DFT results

red ZnP2 by r2SCAN+rVV10 -> B_0 80 GPa [expt.: bulk modulus 62.91 GPa (listed as experimental)]
TiAsTe (Immm, no. 71) by r2SCAN+rVV10 -> mass density 6.91 g/cc, decomposition energy ΔE_d (compound minus competing phases) -11 meV atom⁻¹, cohesive energy 4.27 eV atom⁻¹, density of states at the Fermi energy 0.11 per eV per atom